The point defect I<sub>Se</sub> in a sheet of gallium monoselenide (GaSe) (1 in 18) was studied in DFT-LDA, where its theoretical widest gap in the density of states around E<sub>F</sub> equals 1.581 eV and its theoretical E<sub>gap</sub> (HOMO-LUMO) equals 0.000 eV.

Within PET-OMat-S (machine-learned potential), ordered MnSi<sub>0.5</sub>Ge<sub>0.5</sub> (P2<sub>1</sub>) (remark: without LO-TO splitting) is found to have a highest phonon wavenumber at q = 0 (without LO–TO splitting) of 403 cm-1.

A neutral S-on-Se antisite (next to 3 Ti) in TiMoS2Se2 (P3m1) (24-atom cell) was studied in r2SCAN+rVV10, where its avg. 1NN radial relaxation around the defect (+ outward, − inward) equals -0.034 Å and its maximum displacement of a host atom from its unrelaxed position equals 0.036 Å.

Within GGA-PBEsol, Nb3CN2 (I4/mmm) is found to have a DOS within ~0.4 eV of E<sub>F</sub> of 0.452 states/eV per atom, a Hill shear modulus of 173.5 GPa, a polycrystalline Young's modulus (Hill) of 441.3 GPa, an elastic stiffness c11 of 559.1 GPa, an elastic stiffness c12 of 297.7 GPa and an elastic stiffness c13 of 118.8 GPa.

Within GGA-PBEsol, the (100) face of silicon(IV) oxide (SiO<sub>2</sub>) (Pna2<sub>1</sub>) (5.1 Å film) is found to have a γ<sub>surf</sub> of 0.7 J/m2. In experiments on SiO2 (phase not stated), the mean surface energy is 0.287 J/m² (surface free energy in vacuo).

Cr1 Mo1 N2 (P3m1) was studied in DFT-LDA (remark: doubtful), where its DOS within ~0.4 eV of E<sub>F</sub> equals 0.585 states/eV per atom.

the Al2 C1 S1 (11-20) surface (R3m) (3.4 Å film) was studied in GGA-PBEsol, where its γ<sub>surf</sub> equals 0.8 J/m2.

Within TPSS, O substituting for N (site 4 of 4) in YSc6N7 (R-3m) (14.3% O) is found to have a DOS within ~0.4 eV of E<sub>F</sub> of 0.138 states/eV per atom.

hexagonal trisodium bismuthide (P6<sub>3</sub>/mmc) was studied in GGA-PBEsol, where its volume per atom equals 30 Å³/atom.

Within DFT-LDA, face-centered cubic cobalt metal is found to have a DOS within ~0.2 eV of E<sub>F</sub> of 1.148 states/eV per atom, a mean Fermi velocity ⟨v<sub>F</sub>⟩ of 3.712 10⁵ m/s, a spin polarisation in the vicinity of the Fermi level of -67.18 % and a maximum local spin moment of 1.622 Bohr magnetons. In experiments on Co (cubic close-packed (fcc), nanocrystalline, Fm-3m), the ordered moment is 1.8 μB (film, 21.6 nm, for Co, 300 K, SQUID magnetometry).

Within DFT-LDA, the (10-10) face of yuanjiangite (AuSn) (11.3 Å film) is found to have a theoretical bandgap of 0.0 eV. As measured, bulk AuSn (B8_1, P63/mmc) has a band gap of 0 eV (a metal, no gap).

The (0001) surface of Sc2O3 (P-3m1) (5.6 Å film) was studied in GGA-PBEsol, where its γ<sub>surf</sub> equals 0.6 J/m2.